PBE0@PBE run on Cd2SSe (space group P3m1), neutral S-on-Se antisite, 36-atom cell finished: calculated largest eigenvalue gap in the neighborhood of the Fermi level = 2.511 eV, calculated HOMO-LUMO energy gap ΔE_HL = 2.511 eV
DFT (PBE) run on ZrHfSi2O8 (space group I-4), N atom occupying an O lattice site (site 1 of 2), substituted fraction x = 1/16 finished: calculated largest eigenvalue gap in the neighborhood of the Fermi level = 2.762 eV, calculated HOMO-LUMO energy gap ΔE_HL = 1.011 eV
PBE0 run on 2H-tungsten diselenide finished: calculated largest eigenvalue gap in the neighborhood of the Fermi level = 2.138 eV, calculated HOMO-LUMO energy gap ΔE_HL = 2.138 eV; vs expt.: band gap 1.2 eV (layer-type)
HSE06+D3(BJ)-ATM run on Ca4PBiO (space group I4mm) finished: calculated largest eigenvalue gap in the neighborhood of the Fermi level = 1.754 eV, calculated HOMO-LUMO energy gap ΔE_HL = 1.754 eV
DFT (PBEsol) run on ordered Sc0.875Al0.125N (space group C2/m), neutral N vacancy (site 3 of 4), 32-site supercell finished: calculated largest eigenvalue gap in the neighborhood of the Fermi level = 0.500 eV, calculated HOMO-LUMO energy gap ΔE_HL = 0.000 eV
rVV10 run on SnO (space group Pmn21), neutral H interstitial, under +2.4% of biaxial strain in the (010) plane, 32-atom cell finished: calculated largest eigenvalue gap in the neighborhood of the Fermi level = 0.913 eV, calculated HOMO-LUMO energy gap ΔE_HL = 0.035 eV; vs expt.: undoped SnO (P4/nmm): band gap 0.7 eV (indirect, approximate)
DFT (PBE) run on ordered Cd0.5Zn0.5Te (space group P3m1) finished: calculated largest eigenvalue gap in the neighborhood of the Fermi level = 0.617 eV, calculated HOMO-LUMO energy gap ΔE_HL = 0.617 eV
DFT (PBEsol) run on SnHfO4 (space group Cmmm), N atom occupying an O lattice site (next to 1 Hf and 2 Sn), substituted fraction x = 1/16 finished: calculated largest eigenvalue gap in the neighborhood of the Fermi level = 1.232 eV, calculated HOMO-LUMO energy gap ΔE_HL = 0.801 eV
hybrid DFT (HSE06) run on cubic aluminum phosphide, neutral P vacancy, 54-site supercell finished: calculated largest eigenvalue gap in the neighborhood of the Fermi level = 1.412 eV, calculated HOMO-LUMO energy gap ΔE_HL = 0.000 eV, maximum local spin moment = 0.045 μ_B; vs expt.: undoped AlP (F-43m): band gap 2.45 eV (300 K, indirect absorption edge)
DFT (PBEsol) run on stannite GaZn2CuS4, Si atom occupying a Ga lattice site, substituted fraction x = 1/4 finished: calculated largest eigenvalue gap in the neighborhood of the Fermi level = 1.142 eV, calculated HOMO-LUMO energy gap ΔE_HL = 0.000 eV
hybrid DFT (HSE06) run on ordered Sc0.625Al0.375N (space group C2/m), neutral Sc vacancy (site 2 of 3), 32-site supercell finished: calculated largest eigenvalue gap in the neighborhood of the Fermi level = 1.021 eV, calculated HOMO-LUMO energy gap ΔE_HL = 0.000 eV
PBE+D3(BJ) run on zinc-blende gallium phosphide, Ge atom occupying a Ga lattice site, with 25% germanium finished: calculated largest eigenvalue gap in the neighborhood of the Fermi level = 0.486 eV, calculated HOMO-LUMO energy gap ΔE_HL = 0.000 eV; vs expt.: undoped GaP (F-43m): band gap 2.24 eV (300 K)